Crystal  Space group  Functional  Result  experiment
Ga₂LiKS₄  #82  r2SCAN+D3(BJ)  effective mass of electrons 0.37 m_e  -
Al₄In₄NAs₇  #160  GGA-PBEsol  lowest zone-center optical phonon frequency (negative if imaginary) 25.51 cm^-1  -
Ca₂Cs₂AsSb  #99  r²SCAN  volume 40.4 A^3/atom  -
Al₄Ru₃Fe  #123  HSE06  DOS within ~0.2 eV of EF 0.313 states/eV per atom; spin polarization near EF -14.77 %; shear modulus (VRH average) 91.87 GPa; Hill Young's modulus EH 216.6 GPa; C11 208.5 GPa; C12 4.24 GPa  -
MoAu  P21/m  AM05  Fermi velocity averaged over the Fermi surface 5.876 10⁵ m/s  -
SnV₂TiS₈  #10  r2SCAN+D3(BJ)  average bond length from V to its 6 closest atoms 2.396 Å  -
AgCs₃Br₂  #139  MS0  effective mass of electrons 0.47 m_e  -
Si-III  -  GFN1-xTB (tight binding)  computed bandgap 0.00 eV  band gap 0.03 eV (far-infrared transmission)